First-principles data

## Cs2TiWN4 in I-4
r2SCAN results
density: 5.68 g/cm³
energy above competing phases: -72 meV/atom
cohesive energy: 5.15 eV/atom

## Pd₃Se₄Tl₂ in Fmmm
r2SCAN+rVV10 results
remark: without LO-TO splitting
highest zone-center phonon: 251 cm-1

## LaB6 in Pm-3m, wavelength: 1550, thickness: 10
r2SCAN results
yellowness b*: -8
chroma C*: 17
share of sunlight that a flat surface absorbs: 45 %
transmittance of daylight through a film 10 nm thick: 66 %
width of the hyperbolic range of photon energy: 0.00 eV
contrast of the reflectance between polarisations at 1550 nm: 0 points

## AlCaIr in Cmcm
anisotropic Eliashberg theory in r2SCAN results
superconducting temperature by anisotropic Eliashberg theory in r2SCAN: 0.3 K

## B20 NiSi
r2SCAN results
formation energy: -0.37 eV/atom
observed: NiSi (Pnma): formation enthalpy = -86.3 kJ/mol

## NbSnV₂ in P4₂/mmc
r2SCAN+rVV10 results
largest atomic moment: 1.36 μB
magnetisation: 0.00 T
size of the spin polarisation at Fermi level: 0.0 %
lead of parallel spins over the best other order: -43.7 meV per magnetic atom

## Ba₄I₆O in P6₃mc
r2SCAN+rVV10 results
theoretical least direct gap: 4.44 eV

## Au₃Ca₅ in I4/mcm
r2SCAN, from the optical spectrum results
plasma energy of the free electrons: 3.03 eV

## Ga₂IrY in Cmcm
r2SCAN results
magnetic moment: 0.00 μB/atom

## Be₂Pt in Fm3̄m
HSE06 results
magnetic moment: 0.00 μB/atom

## La₂O₂Te in I4/mmm, temperature: 300
Boltzmann equation in PET-MAD, on a structure that the potential relaxed and DFT didn't results
share of the lattice thermal conductivity that is tunnelling between modes at 300 K by the Boltzmann equation in a learned potential: 1 %
share of the heat-carrying phonons' scattering that is by four-phonon collisions at 300 K by the Boltzmann equation in a learned potential: 11 %
free path beyond which half of the heat is carried at 300 K by the Boltzmann equation in a learned potential: 33.9 nm

## CdO₄S in Cmcm
r2SCAN+D4 results
formation energy: -1.57 eV/atom
observed: CdO4S (Pmn21): formation enthalpy = -933.4 kJ/mol (single crystal, 298 K)

## Zr2PbC in P63/mmc
r2SCAN results
width of the hyperbolic range of photon energy: 0.00 eV
chroma C*: 4
lightness L*: 77
redness a*: -3
yellowness b*: 3
least plasma energy over polarisations: 2.97 eV

## FLuO₃Se in P2₁/c
HSE06 results
theoretical band gap: 5.84 eV

## AcNiSi₃ in I4̄m2
PBEsol results
theoretical band gap: 0.00 eV

## NaNiAsH in P-6m2
r2SCAN results
density: 5.17 g/cm³
energy above competing phases: 160 meV/atom
cohesive energy: 2.93 eV/atom
states at Fermi level: 0.35 per eV per atom

## F₂Si in Pnma
r2SCAN+rVV10 results
density: 2.59 g/cm³
cohesive energy: 4.84 eV/atom

## Hg4SbTe3 in P-43m
PBEsol, at 300 K with vibrations results
volume at 300 K with vibrations by PBEsol: 34.21 Å³ per atom

## In₂LiMg₂ in Cmcm, spin-paired calculation
r2SCAN results
density: 4.38 g/cm³
cohesive energy: 2.16 eV/atom
states at Fermi level: 0.327 per eV per atom

## LaZnPO in P63mc
r2SCAN results
formation energy: -2.04 eV/atom

## Ag2PdCl4 in P4/mmm
r2SCAN+rVV10 results
theoretical Kane energy of the transition across the least direct gap: 0.00 eV

## alpha-quartz GeO2 in P3121
r2SCAN results
density: 4.26 g/cm³
energy above competing phases: 58 meV/atom
cohesive energy: 4.95 eV/atom
observed: density = 4.228 g/cm³ (hexagonal, α-quartz type), cohesive energy = 4.9094 eV per atom (hexagonal, 0 K)

## F₆LuNa₃ in P2₁/c
r2SCAN results
formation energy: -3.51 eV/atom

## AuCsHg in P6̄m2
optB86b-vdW results
formation energy: -0.30 eV/atom